DFT results

We ran r2SCAN+SOC on TiNb2CN2 (space group P-3m1) and found that its ΔH_f is -1.3 eV/atom.
When BaPtO3 (space group Cmcm) (on the lattice of SrPtO3) is calculated with r²SCAN, the mean NN distance is 2.124 Å and the ⟨d_NN⟩ (Ba site, 8-fold coordination) is 2.598 Å.
When barium gold oxide (BaAu2O4) (space group I41/a) (+2.4% axial strain in the [001] direction) is calculated with WC, the volume is 15 Å³/atom. Measurements on unstrained BaAu2O4 (I41/a) find a volume of 15.14 Å³/atom (diffraction).
When lanthanum yttrium sulfide (La3YS6) (space group P3m1) is calculated with r²SCAN, the wavenumber of the lowest-lying optical phonon at the Brillouin zone centre (negative if imaginary) is 53.60 cm-1, the ε_∞ (isotropic average) is 6.256, the orientationally averaged refractive index in the long-wavelength limit is 2.501 and the refractive index difference n_e − n_o is -0.040.
When indium bismuth sulfide (InBiS2) (space group C2/m) (under 2 GPa) is calculated with GGA-PBEsol, the density of states within about 0.4 eV of the Fermi energy is 0.134 states/eV per atom and the Γ-point frequency of the computational cell's topmost phonon branch is 336.3 cm-1.
When Na2SnCl5F (space group Cm) is calculated with r²SCAN, the static k value is 7.
We ran HISS on indium gold arsenide (In2Au3As5) (space group R3m) (fixed In2Au3Sb5 cell) and found that its density of states within about 0.2 eV of the Fermi energy is 0.529 states/eV per atom.
When mercury molybdenum tungsten oxide (Hg2MoWO8) (space group C2) is calculated with r2SCANh (remark: doubtful: it includes the strain energy of another functional's geometry), the formation energy referenced to the C2/c phases of HgWO4 and HgMoO4 is -0.491 meV/atom.
We ran r2SCAN+D4 on Na3SeO4H (space group P-43m) and found that its wavenumber of the lowest-lying optical phonon at the Brillouin zone centre (negative if imaginary) is 129.5 cm-1, its ε_∞ (isotropic average) is 2.735, its orientationally averaged refractive index in the long-wavelength limit is 1.654 and its refractive index difference n_e − n_o is 0.000.
When SrAuIn2Ge (space group I4mm) is calculated with r2SCAN+SOC, the density of states within about 0.2 eV of the Fermi energy is 0.238 states/eV per atom.
We ran r²SCAN on ordered Mg4.5Cd0.5In (space group P-3m1) and found that its volume is 22 Å³/atom.
When FrScSe2 (space group R-3m) is calculated with MS0, the CBM effective mass is 0.55 m_e.
We ran r²SCAN on Ti4WCo5 (space group P4/mmm) and found that its density of states within about 0.2 eV of the Fermi energy is 0.659 states/eV per atom and its maximum local spin moment is 1.363 Bohr magnetons.
When the Ca-Zn-Bi compound CaZnBi (space group I4/mmm) is calculated with PET-OMAD-S (machine-learned potential), the volume is 25 Å³/atom.
When Al2B3P4As (space group R3m) is calculated with SOGGA (remark: without LO-TO splitting), the highest optical phonon frequency at Γ is 756 cm-1.
We ran GGA-PBEsol on ordered In0.5Al0.5N (space group R3m) ((10-10) biaxial strain, ε = -0.8%) and found that its volume is 13 Å³/atom.
When TiAsPS6 (space group R3) is calculated with MN15-L, the CBM effective mass is 2.01 m_e.
When chromium hafnium arsenide (CrHfAs2) (space group P-3m1) ((0001) biaxial strain, ε = -1%) is calculated with GGA-PBEsol, the density of states within about 0.4 eV of the Fermi energy is 0.476 states/eV per atom, the Γ-point frequency of the computational cell's topmost phonon branch is 267.9 cm-1, the maximum local spin moment is 2.565 Bohr magnetons, the elastic strain energy is 1.704 meV/atom and the mean in-plane stress (negative in compression) is -1.631 GPa.
When AuAlS2 (space group C2/c) (-1.5% biaxial strain in the (001) plane) is calculated with r²SCAN (remark: without LO-TO splitting), the highest optical phonon frequency at Γ is 457 cm-1.
When Au2GeSe2Te (space group Imm2) is calculated with optB88-vdW (remark: doubtful: it includes the strain energy of another functional's geometry), the ΔH_f is 0.0 eV/atom.
When Ga3Al2P3Sb2 (space group Imm2) (-3% equibiaxial strain in (001), other strain components zero) is calculated with GGA-PBEsol (remark: without LO-TO splitting), the highest optical phonon frequency at Γ is 443 cm-1.
We ran SevenNet-l3i5 (machine-learned potential) on the Y-Zn-Ga compound YZn2Ga2 (space group I4/mmm) (under 3 GPa) (remark: without LO-TO splitting) and found that its highest optical phonon frequency at Γ is 253 cm-1.
We ran GGA-PBEsol on the Cr-Pt compound CrPt5 (space group P-62m) (remark: not the ground state) and found that its density of states within about 0.2 eV of the Fermi energy is 1.418 states/eV per atom, its spin polarisation in the vicinity of the Fermi level is 53.36 %, its Voigt–Reuss–Hill shear modulus is 70.81 GPa, its aggregate Young's modulus Y (VRH) is 194.7 GPa, its C11 is 402.6 GPa and its C12 is 203.2 GPa.
We ran GGA-PBEsol on ordered Hg0.25Mg0.75Te (space group P-43m) and found that its refractive index difference n_e − n_o is 0.000.
When francium rubidium silver telluride (FrRbAg2Te2) (space group C2/m) is calculated with HSE, the volume is 37 Å³/atom.
When the Ti-W-Zn compound TiWZn4 (space group F-43m) is calculated with HSE12, the volume is 14 Å³/atom.
We ran WC on the Sr-Pd-Ag compound SrPd4Ag (space group F-43m) and found that its density of states within about 0.4 eV of the Fermi energy is 0.638 states/eV per atom.
When TaSnSSe3 (space group P3m1) (under +1.5% shear between [11-20] and [1-100]) is calculated with r2SCAN+D3(BJ), the wavenumber of the lowest-lying optical phonon at the Brillouin zone centre (negative if imaginary) is 22.32 cm-1.
We ran PET-OMAD-S (machine-learned potential) on ordered Al0.25In0.75Te (space group Pm-3m) and found that its bulk modulus B is 47 GPa.
When the Rh-Co-Al-Ga compound Rh2Co4AlGa5 (space group I4/mmm) is calculated with GGA-PBEsol, the bulk modulus B is 203 GPa.
When Ga2Al3As3Sb2 (space group Imm2) ((001) biaxial strain, ε = +3%) is calculated with GGA-PBEsol, the elastic strain energy is 12.60 meV/atom and the mean in-plane stress (negative in compression) is 2.582 GPa.
We ran rev-vdW-DF2 on tin platinum sulfide (SnPtS4) (space group P-3m1) and found that its wavenumber of the lowest-lying optical phonon at the Brillouin zone centre (negative if imaginary) is 30.44 cm-1.